Simulation summary

According to r²SCAN+D3(BJ)-ATM, cesium silver bismuth chloride double perovskite (ε_biax = -0.8% in the (001) plane) has a volume of 30.9 Å³ per atom. Experiment gives unstrained Cs2AgBiCl6 (Fm-3m) a volume of 31.43 Å³/atom (293 K, diffraction).

According to WC, orthorhombic tungsten phosphide (ε_biax = +3% in the (001) plane) has a calculated band gap of 0.00 eV. In experiments on unstrained WP (B31, Pnma), the band gap is 0 eV (a metal, no gap).

According to r²SCAN+rVV10+SOC, CoGe (Pnma) has a volume of 12.7 Å³ per atom.

At the DFT-PBEsol level, YSc4InN6 (Pm) shows a volume of 11.9 Å³ per atom.

At the HSE06+BSE level, orthorhombic zirconium silicate (Pnc2, No. 30) (in the unit cell of TiSiO4) shows a binding energy of the lowest direct exciton of 0.675 eV, an energy of the lowest bright exciton of 5.566 eV and a refractive index at 589 nm with excitons of 2.044. As measured, unstrained ZrSiO4 (zircon, I41/amd) has a refractive index of 1.92 (at 589 nm, 298 K).

According to DFT-r2SCAN, LuCoC (P42/mmc) has a calculated band gap of 0.00 eV.

At the PET-OMat-S (machine-learned potential) level, tetragonal Zr2TiAu intermetallic (P4/mmm, No. 123) shows a volume of 20.1 Å³ per atom.

At the DFT-r2SCAN level, rhombohedral Al5As4Sb (R3m, No. 160) shows a calculated band gap of 0.91 eV.

According to DFT-r2SCAN, monoclinic MgCu2SnSSe3 (Cm, No. 8) has a lattice constant a of 8.094 Å, a lattice constant b of 8.106 Å, a lattice constant c of 6.928 Å, a density of 4.842 g/cm³, a mean distance to the nearest neighbour of 2.383 Å and a β of the conventional cell of 125.6 °.

According to DFT-HSE06, hexagonal ZnWN2 (zinc tungsten nitride) (P6_3/mmc, No. 194) (ε_biax = -0.75% in the (10-10) plane) has a calculated band gap of 0.96 eV.

At the DFT-HSE06 level, cubic Sr2AuAs (strontium gold arsenide) (Fm-3m, No. 225) shows a calculated band gap of 0.80 eV.

According to DFT-r2SCAN, triclinic RbVOBr3Cl (P1, No. 1) (remark: doubtful) has a mean electron mass of 4.09 electron masses.

According to DFT-PBEsol, cubic Cu7Al intermetallic (Fm-3m, No. 225) has a resistivity at 300 K of 3.5 μΩ cm.

At the HSE06+BSE level, orthorhombic aluminum niobate (Cmmm, No. 65) (uniaxial [100] strain of +3%, laterally clamped) shows a binding energy of the lowest direct exciton of 0.549 eV.

At the HISS level, tetragonal BaMgSi (barium magnesium silicide) (P4/nmm, No. 129) shows a density of states within about 0.2 eV of the Fermi level of 0.066 states/eV per atom.

According to DFT-PBEsol, trigonal ZrPd2O6 (zirconium palladium oxide) (P-31m, No. 162) (uniaxial [1-100] strain of +1%, laterally clamped) (remark: doubtful) has a mean electronic relative permittivity of 10.26 and a long-wavelength refractive index (mean over directions) of 3.203.